Calculated properties

Within HSE06+D3(BJ), a neutral Se vacancy (site 2 of 4) in SnPt2S2Se4 (Cm) (36-atom cell) is found to have a calculated largest gap near E_F of 0.535 eV and a calculated ε(lowest unoccupied) − ε(highest occupied) of 0.535 eV.
In2Ga5P2As5 (P1) was studied in TASK, where its calculated largest gap near E_F equals 1.475 eV and its calculated ε(lowest unoccupied) − ε(highest occupied) equals 1.475 eV.
Within HSE06, a substitutional Sr impurity at the Ba site (Sr(Ba)) in rhombohedral BaBiO3 (1 in 6) is found to have a calculated largest gap near E_F of 1.117 eV and a calculated ε(lowest unoccupied) − ε(highest occupied) of 1.117 eV.
Within vdW-DF, Pt substituting for Sn in 4H-SnS2 (P63mc) (1 in 8) is found to have a calculated largest gap near E_F of 1.040 eV and a calculated ε(lowest unoccupied) − ε(highest occupied) of 1.040 eV. In experiments on undoped SnS2 (4-layer polytype, P63mc), the band gap is 2.22 eV (optical absorption).
A substitutional Ga impurity at the Cu site (Ga(Cu)) in SrCu2O2 (Fddd) (1 in 12) was studied in HSE06, where its calculated largest gap near E_F equals 1.997 eV and its calculated ε(lowest unoccupied) − ε(highest occupied) equals 1.997 eV. Experiment gives undoped SrCu2O2 (tetragonal, I41/amd) a band gap of 3.3 eV (direct).
Within HSE06, a neutral vacancy on the C sublattice (V(C)) in CdNiC2O6 (R-3) (40-atom cell) (remark: doubtful) is found to have a calculated largest gap near E_F of 1.810 eV.
Within mBJ, a substitutional P impurity at the O site (P(O)) (site 1 of 3) in Al2O3 (P21/c) (8.33% P) is found to have a calculated largest gap near E_F of 0.714 eV and a calculated ε(lowest unoccupied) − ε(highest occupied) of 0.000 eV. In experiments on undoped Al2O3 (sapphire, R-3c), the band gap is 8.86 eV (perpendicular orientation).
A substitutional Ag impurity at the In site (Ag(In)) in CdIn2O4 (I41/amd) (1 in 8) was studied in HSE06, where its calculated largest gap near E_F equals 1.499 eV, its calculated ε(lowest unoccupied) − ε(highest occupied) equals 1.499 eV, its net μ_spin per cell equals 1.999 μ_B and its maximum site-projected spin moment equals 0.718 μ_B.
A substitutional Se impurity at the O site (Se(O)) in cubic KTaO3 (1 in 24) was studied in GW (G0W0 from r2SCAN), where its calculated largest gap near E_F equals 2.942 eV and its calculated ε(lowest unoccupied) − ε(highest occupied) equals 2.942 eV. Experiment gives KTaO3 (Pm-3m) a band gap of 3.5 eV (n-type).
As substituting for Te (site 1 of 2) in Cu2Al2STe3 (C2) (1 in 12) was studied in HSE06, where its calculated largest gap near E_F equals 1.878 eV and its calculated ε(lowest unoccupied) − ε(highest occupied) equals 0.000 eV.
Within HSE06, a substitutional Sb impurity at the Sn site (Sb(Sn)) (3-fold site) in Sn3O4 (P21/c) (1 in 12) is found to have a calculated largest gap near E_F of 1.442 eV and a calculated ε(lowest unoccupied) − ε(highest occupied) of 0.000 eV. Measurements on Sn3O4 (P21/c) find a band gap of 2.61 eV (nanostructure, diffuse reflectance).
ordered Ga0.625Al0.375Se0.5S0.5 (P3m1) was studied in HSE06+D3(BJ), where its calculated largest gap near E_F equals 1.655 eV and its calculated ε(lowest unoccupied) − ε(highest occupied) equals 1.655 eV.